Compound	Symmetry	System	Functional	Remark	Result	measured
SrZnInAl2	Imm2	-	DFT (PBEsol)	-	lowest optical phonon at the zone centre (negative if imaginary) 86.92 cm⁻¹; electron-phonon coupling constant λ 0.223; electrons' mean free path at 300 K 19.55 nm	-
BeMn3Se4	R3m	-	r2SCAN+rVV10	not the ground state	largest spin moment on one atom 4.515 μB	-
K3ScBr6	C2/m	-	r2SCAN meta-GGA	-	mean distance from the Sc site to its 6 nearest neighbours 2.658 Å	-
BiSeBr	P63mc	-	rev-vdW-DF2	-	volume 31.7 Å³/atom	-
BaSr2Lu4O9	R3	-	MACE-MPA-0 (machine-learned potential)	-	volume 15.7 Å³/atom	-
Lu2BiPO8	C2	-	SevenNet-0 (machine-learned potential)	-	lowest optical phonon at the zone centre (negative if imaginary) 82.64 cm⁻¹	-
ordered In0.5Ga0.25Al0.25P	P3m1	pressurized to 6 GPa	r2SCAN+rVV10	-	computed smallest direct gap 1.303 eV	-
ScSb3Se3Te3	Pm	-	rVV10	-	bulk modulus 33 GPa	-
BaYSe2F	P4/mmm	-	BEEF-vdW	without LO-TO splitting	highest zone-center phonon 391 cm-1	-
Lu4N3	I4/mmm	-	vdW-DF2	-	formation energy -1.50 eV/atom	-
BaAg2SiSe4	I-42m	(001) biaxial strain, ε = +1%	HSE06 hybrid DFT	-	volume 26.7 Å³/atom	-
FeAu3	I4/mmm	-	OFR2	-	magnetic moment 0.81 μB/atom	FeAu3 (alloy, Fm-3m): saturation moment per atom = 0.725 μB
magnesium cyanamide	R-3m	uniaxial strain ε = +2% along [0001]	HSE06 hybrid DFT	-	computed smallest direct gap 6.013 eV	-
BeO	P42/mnm	-1.2% biaxial strain in the (100) plane	PBEsol+D3(BJ)	-	energy relative to the unstrained cell 2.727 meV/atom; mean in-plane stress, positive in tension -5.117 GPa	-
SrPbCu2As2	P-3m1	constrained to the SrBaCu2As2 lattice	r2SCAN+SOC	-	density of states within about 0.2 eV of the Fermi level 0.231 states/eV per atom	-
strontium phosphide	P-3m1	-	AFQMC	-	cohesive energy 3.580 eV/atom	-
AuSn2	Pnnm	-	r2SCAN meta-GGA	-	lowest optical phonon at the zone centre (negative if imaginary) 48.99 cm⁻¹	-
Rb3HCl2	P-3m1	-	r2SCAN meta-GGA	doubtful	hole mass (harmonic mean over directions) 7.540 m_e	-
ordered MgSn0.5Ge0.5N2	Pmn2_1	uniaxial strain ε = -0.5% along [100]	DFT (PBEsol)	-	computed smallest direct gap 1.445 eV	-
BaSr2Zn	P4/mmm	-	MACE-MPA-0 (machine-learned potential)	-	volume 43.2 Å³/atom	-
Mo2Ru3Ni	P3m1	-	HSE06 hybrid DFT	-	volume 13.5 Å³/atom	-
YRh3Al2	P6/mmm	-	DFT-LDA	-	computed band gap 0.00 eV	-
ScPtCo2	P4/mmm	pressurized to 10 GPa	r2SCAN meta-GGA	-	lowest optical phonon at the zone centre (negative if imaginary) 154.4 cm⁻¹	-
LaHgHfAs3	P2_1/m	-	DFT (PBEsol)	-	density of states within about 0.4 eV of the Fermi level 0.294 states/eV per atom	-